Pb3SeSTe (C2/c); LDA; computed band gap 0.20 eV
VCo3Ni3 (P63/m); LDA; computed band gap 0.00 eV
Sc4SnGeO4 (Cmmm); MGGAC; computed band gap 0.00 eV
Ag9Cu (Pmmm), (110) face, 9.3 Å thin film; HSE12s; computed band gap 0.00 eV
Pt2Ag (P-3m1), (0001) face, 14.0 Å thin film; HISS; computed band gap 0.00 eV
manganous carbonate (P2/c), (001) face, 11.6 Å thin film; HSE06 (remark: not the ground state); computed band gap 4.64 eV
WMoS4 (Pc), atomically thin sheet, layer count 1; GW (G₀W₀@PBEsol); computed band gap 2.77 eV [measured: WMoS4 (alloy, P63/mmc): band gap = 2.2 eV (1 layer, 300 K, scanning tunnelling spectroscopy)]
TiSiGe (Pm); LDA; computed band gap 0.00 eV
YNiIn (P-62m); HSE06; computed band gap 0.00 eV
Ta5Mo2, (001) slab, roughly 14 Å in thickness, a {310} face of the cubic parent, outermost tantalum substituted with niobium; PBEsol; computed band gap 0.00 eV
Sc2HfGe2 (P4/mbm), (100) face, 10.7 Å thin film; HSE06; computed band gap 0.00 eV
Ga3Al2As3Sb2 (Cm); HISS+SOC; computed band gap 1.62 eV
Ag4Cu5, (001) film, about 12 Å thick ({531} on the underlying cubic axes), with Pt for the outermost Ag; HSE03; computed band gap 0.00 eV
Ca3La4, (101) slab, roughly 11 Å in thickness, a {771} face of the cubic parent, outermost calcium substituted with strontium; HSE06; computed band gap 0.00 eV
BaSr2Zn4 (Immm), (100) face, 4.4 Å thin film; PBEsol; computed band gap 0.00 eV
TiRuRhAl (F-43m), (110) face, 10.6 Å thin film; WC; computed band gap 0.00 eV